Calculated properties

formula, space group, system, method, remark, result, observed
Rh2Ag3, R-3m, under an applied pressure of 4 GPa, r2SCAN, -, volume 15.4 Å^3/atom, -
Ta2MoAl7Co, Cm, -, PBEsol, -, Debye temperature from elastic constants 453.3 K, -
Hf2NiCu3AlGa, P3m1, -, PBEsol, -, volume 14.6 Å^3/atom, -
Mn4Fe2PbSn, P-4m2, -, OFR2, not the ground state; doubtful: it includes the strain energy of another functional's geometry, E_f 0.30 eV/atom, -
Fe6PtPdNi2, P4mm, "biaxial ε∥ = -1.5%, (001) plane", HISS, -, magnetic moment per atom 2.06 μ_B/atom, -
NaPbHfNbO6, F-43m, -, r2SCAN, doubtful, harmonic average of the effective mass of holes over crystal directions 1.688 m_e, -
PtPdSi2, P4/mmm, -, PBEsol+DMFT, -, largest long-lived d-shell local moment in the paramagnetic state 0.014 μB; maximum instantaneous local moment of a d shell 0.752 μB; quasiparticle mass renormalisation 1.005, -
Mg2Nb3O8, C2/m, -, r2SCAN, -, "mass density 4.952 g/cm^3; average nearest-neighbour interatomic distance 2.016 Å; cell parameter a 10.87 Å; cell parameter along the b axis 5.999 Å; cell parameter along the c axis 5.060 Å; ∠(a, c) of the conventional cell 112.3 °", -
Li2HgGeS3Se, Cm, -, HSE06, -, E_f -0.80 eV/atom, -
Ba3V2O7, I4/mmm, "AFM, alternating (110) planes", r2SCAN, -, volume 13.7 Å^3/atom, -
In2Se3S2, Cm, -, r2SCAN, -, E_f -0.44 eV/atom, -
PbCdSTe, R3m, -, MS1, -, harmonic average of the effective mass of holes over crystal directions 0.341 m_e, -
4Hb-TaS2, P63/mmc, -, r2SCAN+D3(BJ), -, N(E) within ~0.4 eV of EF 0.505 states/eV per atom, -
SiI3F, Pnma, under an applied pressure of 4.5 GPa, HSE06+D3(BJ), doubtful, electron band mass 0.68 m_e, -
Cr2Pt2AgAu3, Fmmm, -, PBEsol, -, magnetic moment per atom 1.01 μ_B/atom, -
CsScFe2F10, Pmma, -, PBE+U, -, cell parameter a 7.960 Å; cell parameter along the b axis 7.455 Å; cell parameter along the c axis 6.820 Å, -
Ni5PdIn9, P31m, -, r2SCAN, -, mass density 8.805 g/cm^3; average nearest-neighbour interatomic distance 2.639 Å; cell parameter a 7.632 Å; cell parameter along the c axis 5.358 Å; mean distance d_avg of the 11 nearest atoms from the Pd site 2.813 Å, -
HfTi3Si2C6, P3m1, -, MACE-MPA-0 (machine-learned potential), -, isotropic shear modulus μ (Hill approximation) 45.04 GPa; VRH Young's modulus 122.8 GPa; C11 237.1 GPa; C12 133.5 GPa; C13 101.5 GPa; C33 204.6 GPa, -
RbMg3CdP3, Pmm2, -, LDA, -, calculated band gap 1.11 eV, -
In6AlN5Sb2, R3m, -, r2SCAN, -, mass density 6.266 g/cm^3; average nearest-neighbour interatomic distance 2.217 Å; cell parameter a 3.388 Å; cell parameter along the c axis 82.33 Å; mean distance d_avg of the 4 nearest atoms from the N site 2.122 Å, -
Y4Ir7Pb6, Im-3m, +1% strain applied along the [001] axis, PBEsol, -, N(E) within ~0.4 eV of EF 0.412 states/eV per atom; strain energy Es 1.207 meV per atom; uniaxial stress (tension positive) 1.897 GPa, -
WPS5, C2/c, -, optPBE-vdW, doubtful: it includes the strain energy of another functional's geometry, E_f -0.32 eV/atom, -
Mn3CuPtNi7, Pmmm, -, BEEF-vdW, -, E_f -0.15 eV/atom, -
Ir5CuAl4, P4/mmm, -, WC, -, N(E) within ~0.2 eV of EF 0.274 states/eV per atom, -
LaY2Co2B2O3, I4/mmm, "biaxial ε∥ = +0.5%, (001) plane", PBEsol+DMFT, -, largest long-lived d-shell local moment in the paramagnetic state 0.057 μB; maximum instantaneous local moment of a d shell 1.342 μB; quasiparticle mass renormalisation 1.104, -
BaIrRh2In4, R-3m, "biaxial ε∥ = +4.5%, (11-20) plane", optB88-vdW, -, calculated band gap 0.00 eV, -
WPd4, R-3m, -, PBEsol, -, bulk modulus B 225 GPa, -
Li5PTe, P4/mmm, -, PBEsol, -, Debye temperature from elastic constants 422.4 K, -
Sr2PbO4, Cmce, -, SevenNet-0 (machine-learned potential), -, volume 16.7 Å^3/atom, Sr2PbO4 (Pbam): volume 15.47 Å³/atom (diffraction)
PbSnCd2Se4, R3m, -, r2SCAN, -, mass density 7.028 g/cm^3; average nearest-neighbour interatomic distance 2.923 Å; cell parameter a 4.168 Å; cell parameter along the c axis 40.83 Å; mean distance d_avg of the 6 nearest atoms from the Cd site 2.877 Å, -
RuCo2Ni2Al5, R3m, -, r2SCAN, -, N(E) within ~0.2 eV of EF 0.239 states/eV per atom; spin polarisation in the vicinity of the Fermi level 22.24 %; largest atomic spin magnetic moment 1.123 μB, -
GaB2P3, Imm2, -, CAM-B3LYP, -, calculated band gap 4.13 eV, -